First-principles data

r²SCAN run on Sn₃Si₇ (#119), uniaxial [001] strain of +0.75% finished: lattice constant a = 4.049 Å, lattice constant c = 29.36 Å, density = 3.814 g/cm³, mean distance to the nearest neighbour = 2.472 Å, shortest distance from Si to its first shell of neighbours = 2.405 Å, longest distance from Si to its first shell of neighbours = 2.563 Å
r²SCAN run on Zn6S2Se3Te (P3m1) finished: lattice constant a = 3.994 Å, lattice constant c = 19.61 Å, density = 5.031 g/cm³, mean distance to the nearest neighbour = 2.410 Å
r²SCAN run on NbMo₂VO₈ (#47), at 3 GPa (remark: doubtful) finished: lattice constant a = 2.785 Å, lattice constant b = 6.776 Å, lattice constant c = 6.851 Å, density = 5.955 g/cm³, mean distance to the nearest neighbour = 1.958 Å, shortest distance from V to its first shell of neighbours = 1.950 Å
PBEsol run on TiNb2TaSi4 (Pmm2), +1% uniaxial strain along [100] finished: lattice constant a = 3.384 Å, lattice constant b = 7.737 Å, lattice constant c = 4.678 Å, density = 7.144 g/cm³, mean distance to the nearest neighbour = 2.594 Å, shortest distance from Si to its first shell of neighbours = 2.568 Å
PBEsol run on AlSbP₂Br₂ (#10), at 1 GPa finished: lattice constant a = 4.651 Å, lattice constant b = 3.856 Å, lattice constant c = 7.716 Å, density = 4.498 g/cm³, mean distance to the nearest neighbour = 2.454 Å, shortest distance from P to its first shell of neighbours = 2.116 Å
PBE+D3(BJ) run on BiSbTe3 (Pmc21) finished: lattice constant a = 4.275 Å, lattice constant b = 12.13 Å, lattice constant c = 12.52 Å, density = 7.298 g/cm³, mean distance to the nearest neighbour = 2.960 Å, shortest distance from Sb to its first shell of neighbours = 2.863 Å
PBE run on GeHfO₃ (#87), at 0.5 GPa finished: lattice constant a = 12.98 Å, lattice constant c = 3.885 Å, density = 6.074 g/cm³, mean distance to the nearest neighbour = 1.925 Å, mean distance from the Hf site to its 5 nearest neighbours = 2.062 Å
PBE+D3(BJ) run on ReMo₃S₈ (#44), uniaxial [100] strain of -2.4% finished: lattice constant a = 3.058 Å, lattice constant b = 24.23 Å, lattice constant c = 5.479 Å, density = 5.975 g/cm³, mean distance to the nearest neighbour = 2.386 Å, shortest distance from Mo to its first shell of neighbours = 2.384 Å
r²SCAN+D3(BJ) run on TaTi2SnSe8 (P2/m), at 2 GPa finished: lattice constant a = 6.395 Å, lattice constant b = 3.564 Å, lattice constant c = 11.75 Å, density = 6.369 g/cm³, mean distance to the nearest neighbour = 2.571 Å, shortest distance from Ta to its first shell of neighbours = 2.563 Å
PBEsol run on FeB (#62), biaxial ε∥ = -0.5%, (001) plane finished: lattice constant a = 5.288 Å, lattice constant b = 2.926 Å, lattice constant c = 3.974 Å, density = 7.199 g/cm³, mean distance to the nearest neighbour = 1.949 Å, shortest distance from B to its first shell of neighbours = 1.789 Å; vs experiment: FeB (Pnma): a = 5.502, b = 2.948, c = 4.06 Å (300 K, diffraction, on the paper's own axes); unstrained FeB (Pnma): density = 6.75 g/cm³
PBE+U run on FeMgRb₂F₆ (#166) finished: lattice constant a = 6.070 Å, lattice constant c = 29.36 Å
PBEsol run on NbVO₄ (#65), uniaxial [100] strain of -1.2% finished: lattice constant a = 6.490 Å, lattice constant b = 6.652 Å, lattice constant c = 2.973 Å, density = 5.379 g/cm³, mean distance to the nearest neighbour = 1.966 Å, shortest distance from V to its first shell of neighbours = 1.955 Å
PBEsol run on Sc2InAl2N5 (I4/mmm), -2% uniaxial strain along [001] finished: lattice constant a = 3.132 Å, lattice constant c = 21.24 Å, density = 5.241 g/cm³, mean distance to the nearest neighbour = 2.014 Å, shortest distance from Al to its first shell of neighbours = 1.897 Å, longest distance from Al to its first shell of neighbours = 2.215 Å
PBEsol run on HfZrO4, sheet, -1% uniaxial strain in its plane, at right angles to a shortest lattice vector finished: lattice constant a = 3.236 Å, lattice constant b = 5.537 Å, mean distance to the nearest neighbour = 2.083 Å, height between the outermost atoms = 1.931 Å, shortest distance from O to its first shell of neighbours = 2.073 Å, longest distance from O to its first shell of neighbours = 2.103 Å
PBE+D3(BJ) run on MoWTe₄ (#6), biaxial ε∥ = +1%, (001) plane finished: lattice constant a = 6.358 Å, lattice constant b = 3.510 Å, lattice constant c = 13.17 Å, density = 8.930 g/cm³, mean distance to the nearest neighbour = 2.732 Å, shortest distance from Te to its first shell of neighbours = 2.686 Å
PBE run on cubic BaTiO3 (Pm-3m), -1% uniaxial strain along [111] finished: lattice constant a = 4.025 Å, density = 5.938 g/cm³, mean distance to the nearest neighbour = 2.177 Å, shortest distance from O to its first shell of neighbours = 2.013 Å, longest distance from O to its first shell of neighbours = 2.013 Å, mean transverse strain = 0.205 %; vs experiment: unstrained BaTiO3 (cubic perovskite, Pm-3m): a = 4.01 Å (just above 120 C), density = 6 g/cm³ (approximate)